When Na2CdSn (P63/mmc) is measured, the volume is 27.25 Å³/atom (diffraction).
Q: What does DFT-r2SCAN give for Na2CdSn in F-43m?
A: The volume per atom is 23.7 Å3/atom.